Simulation summary

formula  space group  case  functional  result  experiment
rhombohedral Bi₄Po₃  R3̄m  -  r2SCAN with spin-orbit coupling  signed inversion gap at the r2SCAN level (positive if normal, negative if inverted) -0.31 eV  -
MgGa2  P63/mmc  -  rev-vdW-DF2  net spin moment 0.00 μ_B/atom  -
orthorhombic Zn₅Ni₃  Cmmm  -  r2SCAN, from the optical spectrum  Drude plasma frequency 5.67 eV  -
tetragonal ReTiHf  I4mm  -  r2SCAN  E_form -0.27 eV atom⁻¹  -
brucite (MgO₂H₂)  -  -  HSE06  calculated band gap 6.45 eV  -
α-Si3N4  P31c  temperature: 300, bands: hse06, carriers: electrons, doping: 19  AMSET (r2SCAN's bands fitted to HSE06's, with spin-orbit coupling)  ratio of POP to total scattering rate for electrons in the pristine crystal at room temperature 82 %; 1/τ_POP (electrons, pure crystal, 300 K) 8.7 per ps; σ (AMSET, n_e = 10¹⁹ cm⁻³, T = 300 K) 86 S/cm; AMSET-predicted Seebeck coefficient α at room temperature for 10¹⁹ cm⁻³ electron doping -312 uV/K  -
cubic Pb₂Pd  Pa3̄  -  PBE  E_form -0.11 eV atom⁻¹  -
orthorhombic AlLaSr₂O₅  Pna2₁  temperature: 300  PBEsol  maximum directional κ_lat at room temperature from the phonon BTE with PBEsol force constants 1.83 W/(m K); PBEsol-BTE mean phonon thermal conductivity at room temperature neglecting phonon-isotope scattering 1.68 W/(m K); 4ph share of the total scattering rate of heat-carrying phonons in a PBEsol phonon BTE calculation at room temperature 12 %; mean free path at which the normalised cumulative κ_ph reaches 0.5 at room temperature in PBEsol BTE calculations 16.9 nm  -
MgThN2  I41/amd  -  r2SCAN  E_form -1.34 eV atom⁻¹  -
monoclinic Sb₃AsO₂S₄  P2₁  -  r2SCAN+D4  volumetric mass density 4.71 g/cm³; decomposition energy ΔE_d (compound minus competing phases) 39 meV per atom  -
marcasite-type OsSb₂  -  no spin  r2SCAN+rVV10  atomic volume 21.4 Å3/atom  OsSb2 (Pnnm): volume 20.95 Å³/atom (diffraction)
TaIBr2F6  C2  -  r2SCAN+D4  E_form -2.29 eV atom⁻¹  -
tetragonal AgCsO  I4/mmm  -  r2SCAN  ε_∞ 3.67; lowest optical phonon frequency 35 cm⁻¹; highest Γ-point phonon frequency including LO–TO splitting 535 cm⁻¹; frequency ω for in-phase motion of silver and its periodic copies 158 cm⁻¹  -
CsGeI3  R3m  -  r2SCAN+rVV10  m_h* along the heaviest direction 0.15 m0; splitting between the top two valence bands at the VBM 1.37 eV; minimum CB to CB+1 separation ΔE_min around the CBM 0.22 eV; closest approach in energy of the top valence band to the next lower band around the VBM 1.27 eV; energy of the lowest opposite-spin conduction state above the conduction band minimum 0.00 eV; magnitude of the exchange splitting of the valence band edge 0.00 eV  -
tetragonal LaNaCs₂Br₆  I4/m  -  r2SCAN+rVV10  atomic volume 37.3 Å3/atom  -
cubic SnNb₁₂Ge₃  Fm3̄  -  r2SCAN with the coupling to phonons  linear specific heat coefficient at the r2SCAN level 126.56 mJ/(mol K²)  -
monoclinic BeP₂O₄F₄  C2/c  -  HSE06  calculated band gap 8.28 eV  -
monoclinic Ga₄SrO₇  C2/c  -  r2SCAN  splitting between the top two valence bands at the VBM 0.51 eV; minimum CB to CB+1 separation ΔE_min around the CBM 2.64 eV; closest approach in energy of the top valence band to the next lower band around the VBM 0.44 eV; energy of the lowest opposite-spin conduction state above the conduction band minimum 0.00 eV; magnitude of the exchange splitting of the valence band edge 0.00 eV  -
Sc₂ZnS₄ thiospinel  -  -  r2SCAN+rVV10  net spin moment 0.00 μ_B/atom  -
CaNb2O6  Pbcn  -  r2SCAN  net spin moment 0.00 μ_B/atom  -
triclinic LiReO₄·H₂O  P1̄  -  r2SCAN  highest zone-centre vibrational wavenumber excluding the longitudinal-optical (LO) shift 3768 cm⁻¹; dominant Raman peak position (700–1400 cm⁻¹ window) 1017 cm⁻¹; Raman scattering efficiency of the strongest peak in the 700–1400 cm⁻¹ range 127.9 10⁻⁹ per cm and steradian; differential Raman cross-section per unit volume summed over all non-LO lines between 700 and 1400 cm⁻¹ 189.6 10⁻⁹ per cm and steradian; integrated intensity of the strongest Raman peak between 700 and 1400 cm⁻¹ relative to the whole spectrum 26 %  -
LaNiBN  P4/nmm  -  r2SCAN  phonon-limited resistivity at room temperature along the most conductive direction (r2SCAN) 29.42 μΩ·cm  -
RbVTeO6  Ima2  -  r2SCAN+rVV10  volumetric mass density 4.79 g/cm³; decomposition energy ΔE_d (compound minus competing phases) -29 meV per atom; cohesive energy of the solid 4.75 eV atom⁻¹  -
triclinic SbSO₄Cl  P1̄  -  r2SCAN+rVV10  E_form -1.37 eV atom⁻¹  -